Computed values

N12 run on SnCdPAs (space group I2_12_12_1), +2% biaxial strain in the (100) plane finished: volume per atom = 26.8 Å3/atom
r2SCAN meta-GGA run on β-Ti4Bi2O11, -2% biaxial strain in the (001) plane finished: volume per atom = 12.0 Å3/atom; vs expt.: unstrained Ti4Bi2O11 (C2/m): volume = 12.24 Å³/atom (diffraction)
r2SCAN meta-GGA run on BeO (space group P4_2/mnm), -2% uniaxial strain along [110] finished: volume per atom = 7.0 Å3/atom; vs expt.: unstrained BeO (P42/mnm): volume = 6.97 Å³/atom (diffraction)
HSE06 hybrid DFT run on MnAs2 (space group Pnnm) (remark: doubtful: the cell isn't fully relaxed) finished: volume per atom = 15.7 Å3/atom
SCAN+rVV10 run on Cd3Ba2Ge (space group R-3m) finished: volume per atom = 27.6 Å3/atom
r2SCAN meta-GGA run on AlGaIn2N4 (space group P-42m), -3% biaxial strain in the (001) plane finished: volume per atom = 12.7 Å3/atom
DFT (PBEsol) run on TiZrZn2O6 (space group R3) finished: volume per atom = 10.9 Å3/atom
HSE06 hybrid DFT run on Al2FeMn (space group P4/mmm), +1% biaxial strain in the (100) plane finished: volume per atom = 13.7 Å3/atom
PET-OMat-S (machine-learned potential) run on Rh3Nb (space group Pm-3m), +1.5% biaxial strain in the (110) plane finished: volume per atom = 15.1 Å3/atom; vs expt.: unstrained Rh3Nb (Pm-3m): volume = 14.43 Å³/atom (diffraction)
DFT (PBEsol) run on Mg2NaCsAs2 (space group P4mm) finished: volume per atom = 28.3 Å3/atom
PET-MAD-S 1.6+D3(BJ) (machine-learned potential) run on Rb3KCsF5 (space group Cm) finished: volume per atom = 22.1 Å3/atom
r2SCAN meta-GGA run on Ca5SrSb3At3 (space group Cm), at 6 GPa finished: volume per atom = 31.5 Å3/atom